[PET-OMAD-S (machine-learned potential)] Be (P6_3/mmc, no. 194) (remark: without LO-TO splitting): highest optical phonon frequency at Γ = 702 cm-1
[GGA-PBEsol] zinc-blende Si0.5Ge0.5 (F-43m, no. 216), ε_biax = -2.4% in the (001) plane, all other strains zero (remark: without LO-TO splitting): highest optical phonon frequency at Γ = 432 cm-1; vs lab value: Si0.5Ge0.5 (diamond-type random alloy, Fd-3m): highest zone-centre phonon = 490 cm⁻¹ (film, 300 K, Raman scattering)
[PET-OMAD-S (machine-learned potential)] alpha-Sn (Fd-3m), -0.5% biaxial strain in the (001) plane (remark: without LO-TO splitting): highest optical phonon frequency at Γ = 185 cm-1; vs lab value: Sn (diamond cubic (alpha-Sn), Fd-3m): highest zone-centre phonon = 198 cm⁻¹ (film, 300 K, Raman spectroscopy)
[GGA-PBEsol] zircon-type ScPO4 (I4_1/amd, no. 141) (remark: without LO-TO splitting): highest optical phonon frequency at Γ = 1055 cm-1
[GGA-PBEsol] cubic BaCl2 (Fm-3m), at 6 GPa (remark: without LO-TO splitting): highest optical phonon frequency at Γ = 207 cm-1
[PET-OMAD-S (machine-learned potential)] Li2CuP (P6_3/mmc, no. 194) (remark: without LO-TO splitting): highest optical phonon frequency at Γ = 438 cm-1
[GGA-PBEsol] CaF2 (Fm-3m, no. 225), at 8 GPa (remark: without LO-TO splitting): highest optical phonon frequency at Γ = 361 cm-1; vs lab value: CaF2 (fluorite, Fm-3m) at ambient pressure: highest zone-centre phonon = 320 cm⁻¹ (Raman spectroscopy)
[GGA-PBEsol] Ga3P2As (I-4m2, no. 119) (remark: without LO-TO splitting): highest optical phonon frequency at Γ = 362 cm-1
[GGA-PBE] HfTiCN (P4/mmm, no. 123) (remark: without LO-TO splitting): highest optical phonon frequency at Γ = 616 cm-1
[MACE-MPA-0 (machine-learned potential)] Al2CGe (P6_3/mmc, no. 194) (remark: without LO-TO splitting): highest optical phonon frequency at Γ = 480 cm-1
[PET-OMAD-S (machine-learned potential)] AuGa2 (Fm-3m, no. 225) (remark: without LO-TO splitting): highest optical phonon frequency at Γ = 146 cm-1
[GGA-PBEsol] Al4NAs3 (I-42m, no. 121) (remark: without LO-TO splitting): highest optical phonon frequency at Γ = 573 cm-1
[PET-OMAD-S (machine-learned potential)] γ-TiAl (P4/mmm, no. 123), at 4 GPa (remark: without LO-TO splitting): highest optical phonon frequency at Γ = 327 cm-1
[SevenNet-l3i5 (machine-learned potential)] RuCuAl4 (I422, no. 97) (remark: without LO-TO splitting): highest optical phonon frequency at Γ = 354 cm-1
[GGA-PBEsol] Ta2RuCu (I4/mmm, no. 139) (remark: without LO-TO splitting): highest optical phonon frequency at Γ = 223 cm-1
[LDA] KSnBi (P6_3mc, no. 186) (remark: without LO-TO splitting): highest optical phonon frequency at Γ = 156 cm-1
[PET-OMAD-S (machine-learned potential)] NaLaO2 (R-3m) (remark: without LO-TO splitting): highest optical phonon frequency at Γ = 492 cm-1
[GGA-PBEsol] rock-salt HfC (Fm-3m, no. 225) (remark: without LO-TO splitting): highest optical phonon frequency at Γ = 450 cm-1
[PET-OMat-S (machine-learned potential)] PtNiSi4 (R-3m, no. 166) (remark: without LO-TO splitting): highest optical phonon frequency at Γ = 361 cm-1
[GGA-PBEsol] RbYS2 (R-3m, no. 166) (remark: without LO-TO splitting): highest optical phonon frequency at Γ = 269 cm-1
[GGA-PBEsol] pyrite-type FeTe2 (Pa-3) (remark: without LO-TO splitting): highest optical phonon frequency at Γ = 262 cm-1
[GGA-PBEsol] tetragonal PbTiO3 (P4mm), at 4 GPa (remark: without LO-TO splitting): highest optical phonon frequency at Γ = 602 cm-1; vs lab value: PbTiO3 (tetragonal, P4mm) at ambient pressure: highest zone-centre phonon = 794 cm⁻¹ (single crystal, A1(LO3) mode, Raman)
[GGA-PBEsol] TiWCo6 (P-6m2, no. 187) (remark: without LO-TO splitting): highest optical phonon frequency at Γ = 319 cm-1
[GGA-PBEsol] Mg3STe2 (I-4m2, no. 119) (remark: without LO-TO splitting): highest optical phonon frequency at Γ = 312 cm-1
[GGA-PBEsol] tetragonal LaC2 (remark: without LO-TO splitting): highest optical phonon frequency at Γ = 1656 cm-1
[PET-OMAD-S (machine-learned potential)] wurtzite InN, at 1.5 GPa (remark: without LO-TO splitting): highest optical phonon frequency at Γ = 564 cm-1; vs lab value: InN (F-43m): highest zone-centre phonon = 457 cm⁻¹ (film, Raman scattering)
[GGA-PBE] zinc-blende GaSb (F-43m, no. 216), (001) in-plane biaxial strain of -2% (remark: without LO-TO splitting): highest optical phonon frequency at Γ = 220 cm-1; vs lab value: GaSb (F-43m): highest zone-centre phonon = 226 cm⁻¹ (by Raman scattering, on a bulk sample)
[PET-OMAD-S (machine-learned potential)] α-quartz SiO2 (remark: without LO-TO splitting): highest optical phonon frequency at Γ = 1125 cm-1; vs lab value: highest zone-centre phonon = 1157 cm⁻¹ (1.5 K, infrared reflectivity fit)
[PET-OMAD-S (machine-learned potential)] α-CsCl, at 3 GPa (remark: without LO-TO splitting): highest optical phonon frequency at Γ = 129 cm-1; vs lab value: CsCl (Pm-3m): highest zone-centre phonon = 101 cm⁻¹ (film, far-infrared transmission)
[PET-MAD-S 1.6 (machine-learned potential)] ZrWN (P4/nmm, no. 129) (remark: without LO-TO splitting): highest optical phonon frequency at Γ = 425 cm-1
[GGA-PBEsol] hexagonal K3Sb (remark: without LO-TO splitting): highest optical phonon frequency at Γ = 132 cm-1
[PET-MAD-S 1.6 (machine-learned potential)] AlB2-type LuB2 (remark: without LO-TO splitting): highest optical phonon frequency at Γ = 631 cm-1